SiSn (space group Pmma), -2% uniaxial strain along [010] by DFT-LDA → longest Si–X distance (X = first-shell neighbor) 2.559 Å, average transverse strain 0.498 %
S3SeTiW, 2D sheet by r2SCAN meta-GGA → density of states N(E) averaged over approximately E_F ± 0.2 eV 0.478 states/eV per atom
Ba3O9Ti2Zr (space group P4/mmm, tetragonal), -1.5% biaxial strain in the (100) plane by DFT (PBEsol) → cell volume per atom 13.0 Å^3/atom
PbCd4Se5 (space group Imm2), +1.5% biaxial strain in the (010) plane, other dimensions held by HSE06@PBE → calculated smallest direct gap 1.866 eV
akimotoite (MgSiO3) (space group R-3), -1.5% biaxial strain in the (0001) plane by rigid-ion Morse (force field) → cell volume per atom 9.0 Å^3/atom [experimental value: unstrained MgSiO3 (R-3): volume = 8.75 Å³/atom (diffraction)]
Al2Cu (space group P-3m1, trigonal), +4.5% biaxial strain in the (11-20) plane by DFT-LDA → density of states N(E) averaged over approximately E_F ± 0.2 eV 0.267 states/eV per atom, average band velocity magnitude at E_F 10.52 10⁵ m/s
HfN2OSi (space group P21, monoclinic) by DFT (PBE) (remark: without LO-TO splitting) → maximum zone-center phonon frequency (no LO-TO splitting) 937 1/cm
ordered In0.5Ga0.5S, 2D sheet, on the lattice of InGaSe2 by PBEsol+D3(BJ) (remark: doubtful) → ionization potential 5.97 eV
ordered Sn0.2Si0.8C (space group R3m, rhombohedral), +4.5% biaxial strain in the (0001) plane by DFT (PBE) → lattice parameter a 3.338 Å, cell length c 39.03 Å, calculated density 3.851 g/cm^3, mean nearest-neighbor separation 1.925 Å, shortest C–neighbor distance in the first coordination shell 1.861 Å, longest C–X distance (X = first-shell neighbor) 2.109 Å
HNaO7P2Zn (space group P-1, triclinic), +1.5% uniaxial strain along [100] by SevenNet-l3i5 (machine-learned potential) → energy difference ΔE with respect to the unstrained lattice 0.440 meV per atom, tension-positive uniaxial stress 0.795 GPa
CdMgO3Zn (space group P3m1, trigonal), +0.5% biaxial strain in the (0001) plane by MACE-MPA-0 (machine-learned potential) → softest optical mode frequency at q = 0 (negative if unstable) 32.37 1/cm
PbGeCS (space group R3m) by DFT-LDA → density of states N(E) averaged over approximately E_F ± 0.2 eV 0.474 states/eV per atom, average band velocity magnitude at E_F 5.633 10⁵ m/s
BC8 Sn by PET-OMat-S (machine-learned potential) → cell volume per atom 32.9 Å^3/atom [experimental value: Sn (I41/amd): volume = 27.05 Å³/atom (diffraction)]
GeO8TiZr2 (space group Cm, monoclinic), -1.2% biaxial strain in the (010) plane by r2SCAN meta-GGA → lattice parameter a 11.61 Å, unit cell dimension b 3.914 Å, cell length c 7.307 Å, calculated density 4.615 g/cm^3, mean nearest-neighbor separation 1.878 Å, shortest Zr–neighbor distance in the first coordination shell 1.951 Å
AuCuSn2 (space group P-3m1) by MACE-MPA-0 (machine-learned potential) → G_Hill 17.83 GPa, Hill Young's modulus E_H 49.29 GPa, elastic stiffness constant C11 89.29 GPa, elastic stiffness constant C12 66.41 GPa, elastic stiffness constant C13 52.04 GPa, elastic stiffness constant C33 108.7 GPa
O2Ti (space group P3121, trigonal), +1% uniaxial strain along [0001], other dimensions held by DFT (PBE) (remark: doubtful) → effective mass of electrons 1.19 m0 [experimental value: unstrained O2Ti (anatase, I41/amd): electron mass = 1 m_e (smallest effective mass, slightly oxygen-deficient)]
MoS3SeV (space group P3m1, trigonal), -3.6% biaxial strain in the (0001) plane by PBE+D3(BJ) → lattice parameter a 3.065 Å, cell length c 12.12 Å, calculated density 5.425 g/cm^3, mean nearest-neighbor separation 2.368 Å, shortest Mo–neighbor distance in the first coordination shell 2.371 Å, longest Mo–X distance (X = first-shell neighbor) 2.505 Å
O4TiV, 2D sheet by DFT (PBE) (remark: doubtful) → net spin moment 0.17 Bohr magnetons per atom
Bi3SbSe2Te4, 2D sheet, +0.75% biaxial strain in its plane by PBE0@PBE (remark: doubtful) → EA 4.37 eV
Zn3As2 (space group Pn-3m) by PET-OMat-S (machine-learned potential) → cell volume per atom 21.2 Å^3/atom [experimental value: volume = 19.61 Å³/atom (diffraction)]
InGaAl2N4 (space group Pm) by HSE06@PBE → calculated bandgap energy 2.92 eV
CdTe, -0.5% uniaxial strain along [111] by bond-order (force field) → cell volume per atom 34.0 Å^3/atom [experimental value: unstrained CdTe (F-43m): volume = 34.01 Å³/atom (diffraction)]
O2PbSeSn (space group P4/mmm, tetragonal) by PET-OMat-S (machine-learned potential) → K_0 85 GPa
O7Ru2Sr3 (space group I4/mmm, tetragonal), -3.6% uniaxial strain along [001], other dimensions held by DFT (PBEsol) → density of states N(E) averaged over approximately E_F ± 0.4 eV 0.433 states/eV per atom, spin polarization around the Fermi energy -15.63 %, maximum local spin moment 1.230 μB, energy difference ΔE with respect to the unstrained lattice 15.54 meV per atom, tension-positive uniaxial stress -11.37 GPa